Computed values

## BiSbSeTe₂ (space group R3m)
MACE-MPA-0+D3(BJ) (machine-learned potential) results
shear modulus (Hill average): 18.37 GPa
Young's modulus (Hill average): 47.04 GPa
elastic constant C11: 69.43 GPa
elastic constant C12: 22.14 GPa
elastic constant C13: 26.35 GPa
elastic constant C33: 41.31 GPa

## MgHgZnTe3 (space group P3m1)
PET-OMat-S (machine-learned potential) results
shear modulus (Hill average): 14.47 GPa
Young's modulus (Hill average): 38.34 GPa
elastic constant C11: 59.36 GPa
elastic constant C12: 27.03 GPa
elastic constant C13: 22.96 GPa
elastic constant C33: 63.19 GPa

## α-Ga₂O₃
SevenNet-0 (machine-learned potential) results
shear modulus (Hill average): 76.43 GPa
Young's modulus (Hill average): 203.6 GPa
elastic constant C11: 340.3 GPa
elastic constant C12: 171.1 GPa
elastic constant C13: 123.5 GPa
elastic constant C33: 311.9 GPa
expt.: Ga2O3 (R-3c): Young's modulus 283.4 GPa (film, (0001) face, nanoindentation); Ga2O3 (β, C2/m): shear modulus 88 GPa (298 K, Voigt average of measured single-crystal stiffnesses)

## LaGe2TaO8 (space group I-4m2)
DFT (PBE) results
shear modulus (Hill average): 61.77 GPa
Young's modulus (Hill average): 164.3 GPa
elastic constant C11: 285.4 GPa
elastic constant C12: 49.77 GPa
elastic constant C13: 108.5 GPa
elastic constant C33: 387.2 GPa